{"formula": "monoclinic CaCdC2O6", "sg": "P2_1/c", "xc": "DFT (r2SCAN)", "electron effective mass [m_0]": 0.77}
{"formula": "MgCdZn2O4", "sg": "Amm2", "xc": "r2SCAN0+D4", "theoretical widest band gap in the vicinity of the Fermi level [eV]": 3.205, "theoretical occupied-unoccupied gap [eV]": 3.205}
{"formula": "hexagonal MoN (molybdenum mononitride)", "sg": "P6_3/mmc", "xc": "PET-OMAD-S (machine-learned potential)", "volume per atom [Å³ per atom]": 9.8, "observed": "MoN (P63mc): volume 10.01 Å³/atom (diffraction)"}
{"formula": "rhombohedral Y3Sc3InN7", "sg": "R3m", "case": "Pb(Sc) (site 2 of 3), 1 in 9", "xc": "DFT-PBEsol", "a [angstrom]": 3.332, "c [angstrom]": 56.20, "avg. dopant–NN distance (6 neighbors) [angstrom]": 2.446, "change in cell volume per atom [%]": 1.575}
{"formula": "cubic ordered Si0.875Ge0.125", "sg": "P-43m", "case": "V(Si)⁰ (next to 1 Ge and 3 Si), 32-atom cell", "xc": "DFT-PBE", "avg. 1NN radial relaxation around the defect (+ outward, − inward) [angstrom]": -0.116, "maximum atomic displacement in the host lattice [angstrom]": 0.293}
{"formula": "trigonal ordered Sn0.5Ge0.25Si0.25", "sg": "P3m1", "case": "Si(Ge)⁰, 36-atom cell", "xc": "DFT-PBE", "electronic DOS in a window of about ±0.4 eV centered on the Fermi energy [states/eV per atom]": 0.265}
{"formula": "(100)-oriented orthorhombic YAlGe surface", "sg": "Cmcm", "case": "6.1 Å film", "xc": "DFT (LDA)", "electronic DOS in a window of about ±0.2 eV centered on the Fermi energy [states/eV per atom]": 0.475}
{"formula": "MgCuAl2", "case": "(001) film, about 7 Å thick, with Zn for the outermost Al", "xc": "DFT-PBE", "electron work function [eV]": 4.01}
{"formula": "(11-20)-oriented rhombohedral InGaS3 surface", "sg": "R3c", "case": "12.7 Å film", "xc": "DFT-PBEsol", "remark": "doubtful: the cells may differ in a second way, such as a distortion that only some of them made, so their differences needn't come from the stated change", "surface energy [J/m^2]": 0.26}
{"formula": "(110)-oriented tetragonal Co3Pd2 surface", "sg": "I4/mmm", "case": "3.7 Å film", "xc": "MEAM (force field)", "surface energy [J/m^2]": 2.01}
{"formula": "MgO", "sg": "P42/mnm", "case": "(100) surface, 11.1 Å film", "xc": "MACE-MPA-0 (machine-learned potential)", "surface energy [J/m^2]": 0.96, "observed": "MgO (phase not stated): surface energy 1.2 J/m² ((100) face, 77 K)"}
{"formula": "CdCl2-type nickel(II) iodide", "case": "two-dimensional (2D) nanosheet, 1 layer", "xc": "DFT-PBEsol", "remark": "not the ground state", "ionisation energy [eV]": 5.14}
{"formula": "orthorhombic ZrTa2Si6", "sg": "C222", "xc": "MS2", "theoretical VBM–CBM gap [eV]": 0.00}
{"formula": "tetragonal tungsten disilicide", "sg": "I4/mmm", "case": "Mo(W), 1 in 9", "xc": "DFT-PBEsol", "electronic DOS in a window of about ±0.4 eV centered on the Fermi energy [states/eV per atom]": 0.137}
{"formula": "cubic CuFe2O4 (copper ferrite)", "sg": "Fd-3m", "xc": "DFT-PBE", "total magnetic moment per atom [Bohr magnetons per atom]": 0.43, "observed": "saturation moment per atom 0.186 μB (spinel, 0 K)"}
{"formula": "monoclinic ordered Hf0.5Zr0.5N", "sg": "C2/m", "xc": "DFT-PBE", "remark": "without LO-TO splitting", "highest Γ-point phonon frequency [cm-1]": 504}